First-principles data

MACE-MPA-0 (machine-learned potential) predicts that Co3Ge2Zn [P6/mmm] has a C44 of 68.67 GPa, a Poisson's ratio (Voigt–Reuss–Hill average) of 0.285, a longitudinal acoustic velocity (polycrystalline average) of 5.712 km s⁻¹, a polycrystalline transverse sound velocity of 3.133 km s⁻¹ and an elastic-constant Debye temperature T_D of 430.6 K.
SCAN predicts that Au4CuGa [Cmmm] (remark: doubtful: it includes the strain energy of another functional's geometry) has an enthalpy of formation of -0.11 eV per atom.
MACE-MPA-0 (machine-learned potential) predicts that AlBiLaO6Ru [R3] has a bulk modulus of 141 GPa.
DFT-PBEsol predicts that zinc-blende ZnSe [F-43m] has an optical birefringence (extraordinary minus ordinary) of 0.000.
DFT-PBEsol predicts that alpha-H2Mg [P4_2/mnm] has a C33 of 133.6 GPa, a C44 of 36.68 GPa, a Poisson's ratio (Voigt–Reuss–Hill average) of 0.239, a longitudinal acoustic velocity (polycrystalline average) of 8.122 km s⁻¹, a polycrystalline transverse sound velocity of 4.753 km s⁻¹ and an elastic-constant Debye temperature T_D of 728.2 K.
DFT-HSE06 predicts that PtSe [R3m] (+3% biaxial strain in the (0001) plane) has a cell volume per atom of 19.5 Å³/atom.
PET-OMAD-S (machine-learned potential) gives SrPb3S4 [Pm-3m] an enthalpy of formation of -0.98 eV per atom.
DFT-r2SCAN predicts that Cd2In6O12Sr2Te [Fmm2] has a maximum zone-centre phonon frequency ω_max of the modelled cell of 661.3 cm^-1.
Stillinger-Weber (force field) gives Cd3HgSTe3 [P3m1] a lowest Γ-point phonon frequency excluding acoustic modes (imaginary reported as negative) of 33.89 cm^-1.
DFT-r2SCAN predicts that BaSi2 [P6/mmm] has a cell volume per atom of 25.0 Å³/atom. Experimentally, BaSi2 (P6/mmm) has a volume of 26.87 Å³/atom (diffraction).
DFT-PBEsol predicts that N4Sn3 [R-3m] has a lowest Γ-point phonon frequency excluding acoustic modes (imaginary reported as negative) of -79.54 cm^-1.
DFT-r2SCAN gives LaNiCu2 [R-3m] a ρ of 7.451 g/cm^3, a mean nearest-neighbor separation of 2.543 Å, a cell parameter a of 4.138 Å, a unit-cell edge length c of 14.64 Å and an average La-site bond length (14 nearest neighbors) of 3.209 Å.
DFT-PBEsol gives Ti3Si5C8 [P3m1] (remark: doubtful) a ⟨ε_∞⟩ of 12.44, an average lattice thermal conductivity at 300 K of 86.29 W/(m K), a basal-plane (⊥ c) lattice thermal conductivity at T = 300 K of 115.2 W/(m K), a c-axis κ_lat at 300 K of 28.49 W/(m K), an average κ_L at 300 K (isotopically pure) of 95.47 W/(m K) and a zero-frequency electronic refractive index (directional average) of 3.527.
vdW-DF3-opt2 predicts that HfO2 [Pca21] (-4.5% uniaxial strain along [001]) has a cell volume per atom of 10.8 Å³/atom. In the lab, unstrained HfO2 (P21/c) shows a volume of 11.53 Å³/atom (diffraction).
DFT-PBEsol predicts that Be2CaP2 [P-3m1] has a cell volume per atom of 15.6 Å³/atom.
DFT-r2SCAN predicts that BiLiNa2 [P6_3/mmc] has a calculated E_gap of 0.56 eV.